Computed values

Task: estimate the DFT-r2SCAN result for CrIrNi3 (space group P2_1/m).
Answer: sizes of spin moments (with spin-orbit coupling, Cr) 2.54 μB and sizes of spin moments (with spin-orbit coupling, Ir) 0.55 μB

Task: estimate the DFT-r2SCAN result for NdGdCu2O2S2 (space group P4mm) (remark: 4f levels left out).
Answer: calculated least direct gap 2.03 eV

Q: What does DFT-r2SCAN give for La4Mg (space group R-3m)?
A: The interband ε2 (0.5 eV) is 94, the interband ε2 (0.75 eV) is 64, the interband ε2 (1 eV) is 47, the interband ε2 (1.25 eV) is 38, the interband ε2 (1.5 eV) is 35 and the interband ε2 (2 eV) is 21.

Task: estimate the DFT-HSE06 result for AgCl6ScTl2 (space group I4/m).
Answer: calculated least direct gap 4.55 eV, calculated band gap with spin-orbit coupling 4.31 eV and calculated least direct gap with spin-orbit coupling 4.44 eV

Task: estimate the DFT-r2SCAN result for Ga6IrSc2 (space group Cmmm).
Answer: states at the Fermi level per eV per atom of its element (Sc 3d) 0.52, states at the Fermi level per eV per atom of its element (Ir 5d) 0.35, states at the Fermi level per eV per atom of its element (Ga 4s) 0.032 and states at the Fermi level per eV per atom of its element (Ga 4p) 0.18

Q: What does r²SCAN+rVV10 give for Br6GaIn3K2 (space group C2/m)?
A: The electron density of states mass is 0.84 m_e, the effective density of conduction states at 300 K is 1.9e+19 per cm³, the distance to the next conduction band is 0.46 eV, the hole mass is 0.57 m_e, the hole density of states mass is 1.6 m_e and the effective density of valence states at 300 K is 5e+19 per cm³.

Task: estimate the r²SCAN+U result for AsBiNiO5 (space group P-1).
Answer: electron mass (at 13° from c) 0.91 m_e, electron mass (at 9° from a) 1.5 m_e and electron mass (at 11° from the normal to the ac plane) 2.8 m_e

Q: What does DFT-r2SCAN give for the 119Sn Mössbauer spectrum of SnTi2 (space group Pnma)?
A: The isomer shift against CaSnO3 or SnO2 (Sn) is 1.65 mm/s, the quadrupole splitting (Sn) is -0.69 mm/s, the field gradient Vzz (Sn) is 8.28 ×10²¹ V/m² and the field gradient's asymmetry (Sn) is 0.21.

Q: What does DFT-r2SCAN give for Al2Y8Zn (space group C2/m)?
A: The states at the Fermi level is 0.80 per eV per atom.

Task: estimate the r²SCAN+rVV10 result for CrMnSe4 (space group P2/m).
Answer: elastic constant (C44) 36.5 GPa, elastic constant (C55) 13.7 GPa, elastic constant (C66) 13.2 GPa, elastic constant (C15) 0.2 GPa, elastic constant (C25) -6.4 GPa and elastic constant (C35) 6.7 GPa

Task: estimate the DFT-r2SCAN result for F6Hg2Mg2S (space group Fd-3m).
Answer: nearest neighbours (Mg–F) 2.02 Å and nearest neighbours (Hg–S) 2.32 Å

Q: What does r²SCAN+U shifted to the HSE06 gap give for CaCr2O14P4 (space group P1)?
A: The refractive index at 589 nm (at 49° from c) is 1.72, the refractive index at 589 nm (at 50° from c) is 1.74 and the refractive index at 589 nm (at 26° from b) is 1.75.

Q: What does r²SCAN+rVV10 give for K2TP (space group P2_1/c)?
A: The volume is 12 Å³/atom.
Experimentally, it has a volume of 12.28 Å³/atom (293 K, diffraction).

Q: What does DFT-r2SCAN give for In4La3Mg2 (space group C2/m)?
A: The elastic constant (C44) is 37.9 GPa, the elastic constant (C55) is 25.8 GPa, the elastic constant (C66) is 42.4 GPa, the elastic constant (C15) is -13.0 GPa, the elastic constant (C25) is 3.3 GPa and the elastic constant (C35) is -14.6 GPa.

Task: estimate the r²SCAN+rVV10 result for K2InI3 (space group Immm).
Answer: distance to the next valence band 1.49 eV

Task: estimate the DFT-r2SCAN result for MgRh4Sc2Y (space group R-3m).
Answer: interband ε2 (3 eV) 9.1 and interband ε2 (5 eV) 12

Task: estimate the DFT-r2SCAN result for La4O4Te3 (space group Amm2).
Answer: electrons per atom (filled shells, La 5d) 1.3, band centre from the valence band top (filled shells, La 5d) -3.81 eV, electrons per atom (filled shells, La 4f) 0.2, band centre from the valence band top (filled shells, La 4f) -3.03 eV, electrons per atom (filled shells, O 2p) 4.7 and band centre from the valence band top (filled shells, O 2p) -3.81 eV

Q: What does r²SCAN + spin-orbit coupling give for C13H14ClN (space group P2_1)?
A: The valence spin splitting is 0.00 meV and the conduction spin splitting is 0.00 meV.

Q: What does DFT-r2SCAN give for PRhZr (space group Pnma)?
A: The absorption of a small sphere in water (400 to 700 nm) is 11 μm²/μm³ and the absorption of a small sphere in water (700 to 1350 nm) is 2.7 μm²/μm³.

Q: What does r²SCAN+U shifted to the HSE06 gap give for O5PSnV (space group P-1)?
A: The refractive index at long wavelengths is 2.02, the electronic permittivity is 4.09, the refractive index at 589 nm is 2.13, the birefringence at long wavelengths is 0.054, the birefringence at 589 nm is 0.140 and the onset of direct absorption at 1 per μm is 2.37 eV.

Q: What does r²SCAN+U give for Ni3O24P6Sn2V (space group R3)?
A: The formation energy is -2.1 eV/atom.

Task: estimate the DFT-r2SCAN result for BiNO5Sr (space group Cm).
Answer: electron mass (along b) 2.3 m_e, electron mass (at 8° from the normal to the ab plane) 3.2 m_e and electron mass (at 8° from a) 14 m_e

Q: What does DFT-r2SCAN give for CeNa8O18Si6 (space group R-3m)?
A: The energy above hull is 12 meV/atom, the cohesive energy is 5.52 eV/atom and the density is 3.07 g/cm³.

Task: estimate the DFT-r2SCAN result for D019 GeMn3.
Answer: nearest neighbours (Mn–Ge) 2.67 Å and nearest neighbours (Mn–Mn) 2.67 Å

Q: What does DFT-r2SCAN give for CuPdRhZr (space group F-43m)?
A: The nearest neighbours (Rh–Cu) is 2.71 Å, the nearest neighbours (Zr–Pd) is 2.71 Å and the nearest neighbours (Zr–Rh) is 2.71 Å.

Q: What does r²SCAN+rVV10 give for C10H10N4PtS4 (space group P-1)?
A: The mean Bader charge (Pt) is 0.32 e, the mean Bader charge (C) is 0.37 e, the mean Bader charge (N) is -1.28 e, the mean Bader charge (H) is 0.08 e and the mean Bader charge (S) is 0.09 e.

Q: What does DFT-r2SCAN give for C3V4 (space group R-3m)?
A: The mean Bader charge (V) is 1.28 e and the mean Bader charge (C) is -1.71 e.

Q: What does r²SCAN + spin-orbit coupling give for F6LiTl3 (space group Fm-3m)?
A: The valence spin splitting is 0.00 meV, the valence spin splitting coefficient α is 0.00 eV Å, the conduction spin splitting is 0.00 meV and the conduction spin splitting coefficient α is 0.00 eV Å.

Task: estimate the DFT-r2SCAN result for Pd2SnTi2 (space group Cmcm).
Answer: formation energy -0.5 eV/atom

Task: estimate the DFT-r2SCAN result for AlCo2La (space group P6_3/mmc).
Answer: states at the Fermi level per eV per atom of its element (La 5d) 0.73, states at the Fermi level per eV per atom of its element (La 4f) 0.059, states at the Fermi level per eV per atom of its element (Co 3d) 0.55 and states at the Fermi level per eV per atom of its element (Al 3p) 0.27

Task: estimate the r²SCAN+U result for Cl6InMgNp (space group P-31c).
Answer: magnetisation 0.17 T

Q: What does r²SCAN+rVV10 give for Br6KNa2Sb (space group R3)?
A: The formation energy is -1.4 eV/atom.